Calculated properties

compound & space group & method & V/N [Å³/atom] & experiment \\
\hline
Mg2TiO4 & P2/c, No. 13 & r²SCAN & 11 & - \\
Cu3HfTa3O12 & R3, No. 146 & r²SCAN & 12 & - \\
Ca14Ac7P6NI28 & P3 & r²SCAN & 40 & - \\
O1-CoO2 & P-3m1, No. 164 & r²SCAN+U+rVV10 & 10 & CoO2 (Cm): volume 10.12 Å³/atom (diffraction) \\
Ca3MgCdSb2Te2 & R3m, No. 160 & r²SCAN+rVV10 & 30 & - \\
CaTeF6 & R3m, No. 160 & r²SCAN0 & 18 & - \\
Zr3Nb2MnGe3 & Immm & r²SCAN & 18 & - \\
Co4Sc3Cr2V3O16 & P1, No. 1 & r²SCAN & 11 & - \\